Q: What does r2SCAN meta-GGA give for tetragonal Mn2Cu3Be3 (#139)?
A: The mean atomic volume is 11 Å³ per atom.

Task: estimate the r2SCAN+U result for triclinic Na2FeTeO6 (#1).
Answer: ρ_calc 4.41 g/cm3

Task: estimate the r2SCAN meta-GGA result for tetragonal Cs2HgSnPo4 (#121).
Answer: electronic contribution to the dielectric constant from r2SCAN 8.81

Q: What does r2SCAN+rVV10 give for rhombohedral ErYN2 (#166)?
A: The E_form is -2.1 eV/atom.

Q: What does r2SCAN meta-GGA give for tetragonal DyCuF6 (#87)?
A: The E_form is -3.0 eV/atom.

Task: estimate the r2SCAN meta-GGA result for cubic Ta2O3I4 (#214).
Answer: E_form -1.7 eV/atom

Q: What does r2SCANh give for cubic Ba2InTaO6 (#225)?
A: The total magnetic moment per atom is 0.0 Bohr magnetons per atom.

Task: estimate the r2SCAN+U result for orthorhombic Cr2O3F (#38).
Answer: mean atomic volume 10 Å³ per atom

When YMnO3 (hexagonal, P63cm) is measured, the density is 5.14 g/cm³ (single crystal).
Task: estimate the r2SCAN meta-GGA result for YMnO3 (P21/m).
Answer: ρ_calc 5.72 g/cm3, E_hull (compound itself excluded from the hull) 54 meV/atom and cohesive energy 6.15 eV/atom

Q: What does r2SCAN meta-GGA give for Li2Zn3O4 (Cmcm)?
A: The calculated smallest direct gap is 2.06 eV.

Q: What does DFT (PBEsol) give for Dy2Ga7Ge5 (P1)?
A: The mean atomic volume is 22 Å³ per atom.

Experiment gives B13C2 (R-3m) a bulk modulus of 222 GPa (trigonal boron carbide, ordered, single crystal, 293 K, single-crystal XRD in diamond anvil cell).
Q: What does r2SCAN meta-GGA give for rhombohedral B13C2?
A: The bulk modulus B0 is 230 GPa.

Q: What does r2SCAN meta-GGA give for tetragonal La2Cu2O5 (#84)?
A: The spin polarisation of the current along its most favourable direction is 0.0 %, the maximal altermagnetic spin-splitting energy is 0.00 eV, the average altermagnetic (AM) splitting of opposite-spin bands is 0.000 eV and the stabilization energy of the best altermagnetic state over the best non-altermagnetic state is -19.3 meV per magnetic atom.

Task: estimate the r2SCAN meta-GGA result for AgMn2FeSe4 (P-42m).
Answer: calculated smallest direct gap 1.12 eV

Q: What does r2SCAN+rVV10 give for trigonal Pb3ScAl3O6(PO4)2 (#150)?
A: The E_form is -2.6 eV/atom.

Task: estimate the r2SCAN meta-GGA result for Hg2BrCl (I4mm).
Answer: electronic contribution to the dielectric constant from r2SCAN 5.32

Task: estimate the r2SCAN meta-GGA result for trigonal NaSrLaH6 (#143).
Answer: total magnetic moment per atom 0.0 Bohr magnetons per atom

Measurements on ScF3 (Pm-3m) find a formation enthalpy of -4.2214 eV/atom (298 K).
Task: estimate the r2SCAN+rVV10 result for cubic ScF3.
Answer: E_form -4.3 eV/atom

Q: What does r2SCAN+rVV10 give for tetragonal K2BaSnS4 (#121)?
A: The E_form is -1.4 eV/atom.

Q: What does r2SCAN+U+rVV10 give for Cr2VO3(OH)3 (P212121)?
A: The E_form is -2.0 eV/atom.

Q: What does r2SCAN meta-GGA give for cubic BaAu (#225)?
A: The ρ_calc is 7.54 g/cm3, the cohesive energy is 3.49 eV/atom and the electronic DOS g(EF) is 0.64 per eV per atom.

Q: What does HSE06 hybrid DFT give for orthorhombic Cs2TiCl4 (#63)?
A: The mean atomic volume is 34 Å³ per atom.

Task: estimate the r2SCAN+rVV10 result for rhombohedral PbBiTe2Br (#160).
Answer: calculated band gap 1.5 eV

Task: estimate the DFT (PBE) result for orthorhombic RhVO4 (#65).
Answer: ρ_calc 5.87 g/cm3, cohesive energy 5.52 eV/atom and electronic DOS g(EF) 0.48 per eV per atom